{"compound": "Nb₂Ru₃Sn₂", "space_group": "R3m, rhombohedral", "method": "B3LYP+SOC", "calculated bandgap [eV]": 1.10}
{"compound": "Cu3Au-type PtCu₃", "observed": "band gap 0 eV (ordered L1_2, metallic, no gap)", "method": "SCAN+rVV10", "calculated bandgap [eV]": 0.00}
{"compound": "GaAl₂N₃", "space_group": "Imm2, orthorhombic", "observed": "GaAl2N3 (alloy, P63mc): band gap 4.87 eV (film, optical transmittance and reflectance)", "method": "SCAN+rVV10", "calculated bandgap [eV]": 3.81}
{"compound": "Rb2Li2Cd2SeS3", "space_group": "C2", "method": "DFT (r2SCAN)", "calculated bandgap [eV]": 2.40}
{"compound": "ordered InP₀.₅As₀.₅", "space_group": "R3m, rhombohedral", "system": "+3% biaxial strain in the (0001) plane, other dimensions held", "method": "MS1", "remark": "doubtful: the gap is so narrow that the bands may be crossed or inverted", "calculated bandgap [eV]": 0.06}
{"compound": "Cd5SSeTe3", "space_group": "R3m", "system": "-0.8% uniaxial strain along [0001]", "method": "DFT-PBEsol", "calculated bandgap [eV]": 0.15}
{"compound": "Mg3ZnS4", "space_group": "P-43m", "method": "hybrid DFT (HSE06)", "calculated bandgap [eV]": 4.11}
{"compound": "In₂Ga₄Te₃SSe₂", "space_group": "Cm, monoclinic", "method": "HISS", "calculated bandgap [eV]": 2.11}
{"compound": "PbSe", "space_group": "R3̄m, rhombohedral", "observed": "PbSe (phase not stated): band gap 0.27 eV (300 K, direct, at L point)", "method": "B3PW91", "calculated bandgap [eV]": 0.52}
{"compound": "ordered CoSn₁.₅Ge₀.₅", "space_group": "Pn3̄m, cubic", "method": "DFT (LDA)", "calculated bandgap [eV]": 0.00}
{"compound": "GaPS₂Se₂", "space_group": "P1, triclinic", "method": "DFT-PBEsol", "calculated bandgap [eV]": 1.61}
{"compound": "Heusler NbCo₂Al", "space_group": "Fm3̄m, cubic", "method": "WC", "calculated bandgap [eV]": 0.00}
{"compound": "P2S", "space_group": "C2/m", "method": "rVV10", "calculated bandgap [eV]": 0.36}
{"compound": "KCl", "space_group": "P6₃/mmc, hexagonal", "observed": "KCl (phase not stated): band gap 8.5 eV (approximate, exciton absorption not clearly separated, optical absorption)", "method": "DFT (LDA)", "calculated bandgap [eV]": 4.60}
{"compound": "GaAl₅As₆", "space_group": "C222, orthorhombic", "system": "on the lattice of GaAl5P6", "method": "hybrid DFT (HSE06)", "calculated bandgap [eV]": 1.91}
{"compound": "Mg₅InAl", "space_group": "P4/mmm, tetragonal", "method": "optB86b-vdW", "calculated bandgap [eV]": 0.00}